According to r²SCAN+D3(BJ), Sc₂CdS₄ [R3̄m] has a calculated energy gap of 2.27 eV. In the lab, Sc2CdS4 (spinel, Fd-3m) shows a band gap of 2.3 eV.
According to r²SCAN, ordered PbS₀.₂₅Te₀.₇₅ [R3̄m] ((0001)-plane biaxial strain: +3%, cell clamped out of plane) has a calculated energy gap of 0.78 eV.
According to MGGAC, BiAuOSe [P4/nmm] (in the AgBiOSe lattice) has a calculated energy gap of 0.45 eV.
At the HSE06 level, Pd₃ZrSr₂Sb₄ [P4̄m2] shows a calculated energy gap of 0.00 eV.
According to PBEsol, CdPb₆S₇ [I4/mmm] has a calculated energy gap of 0.44 eV.
According to HLE17, scheelite-type ZnSrF₄ (biaxially strained by +1.5% in the (100) plane) has a calculated energy gap of 7.34 eV.
At the r²SCAN level, O3-TiNaO₂ [R3̄m] shows a calculated energy gap of 0.00 eV.
At the SCAN level, AlCr₅ [C2/m] shows a calculated energy gap of 0.00 eV.
At the GW (G0W0@r²SCAN) level, ZrLiCsF₆ [P312] shows a calculated energy gap of 10.75 eV.
According to HSE06, Y4CoCuS2 [Amm2] has a calculated energy gap of 0.00 eV.
At the HSE06 level, VNaCs₂ClF₅ [I4mm] (FM spin arrangement) shows a calculated energy gap of 3.61 eV.
According to HSE06, HfRuGe [Pnma] has a calculated energy gap of 0.00 eV.
At the HSE06 level, Al₅InP₂As₄ [P3m1] (biaxially strained by -0.5% in the (0001) plane) shows a calculated energy gap of 1.32 eV.
At the GW (G0W0@HSE06) level, C₁₆H₄Cl₄N₄ [P1̄] ((010)-plane biaxial strain: +1%, cell clamped out of plane) shows a calculated energy gap of 3.40 eV.
According to r²SCAN, GaIn₆N₇ [R3] (uniaxial [11̄00] strain of +2.4%, laterally clamped) has a calculated energy gap of 0.00 eV.
At the PBE0@PBE level, AlBiB₂O₆ [C2] (strained +1.12% in shear between [100] and [010]) shows a calculated energy gap of 6.35 eV.
At the PBE0-1/3 level, Cd2Zn2SeTe3 [P3m1] shows a calculated energy gap of 2.14 eV.
According to HSE06, magnesium tantalate [C2/m] (in the MgV₂O₆ lattice) has a calculated energy gap of 5.86 eV. In experiments on unstrained MgTa2O6 (P42/mnm), the band gap is 4.28 eV (absorption edge in optical transmission).
According to r²SCAN+D3(BJ), Bi₂Au₃KRb₂ [R3̄m] (strained +1.5% in shear between [0001] and [112̄0]) has a calculated energy gap of 1.27 eV.
According to PBE0-1/3, C₃₀H₁₈ [P2₁/c] (at 6 GPa) has a calculated energy gap of 3.92 eV.
According to LMBJ, PbGe₂Cl₆ [C2/m] (under uniaxial strain of -1% in the [100] direction) has a calculated energy gap of 3.98 eV.
According to HSE06, Sc₂SrS₃O [Cmc2₁] has a calculated energy gap of 1.96 eV.
At the r²SCAN+D3(BJ) level, Pt₃Ti₂S₃Se₇ [P3m1] (strained +3.6% in shear between [112̄0] and [11̄00]) shows a calculated energy gap of 0.00 eV.
According to r²SCAN+SOC, Rh₇Ti [Fm3̄m] (biaxially strained by -2% in the (110) plane) has a calculated energy gap of 0.00 eV.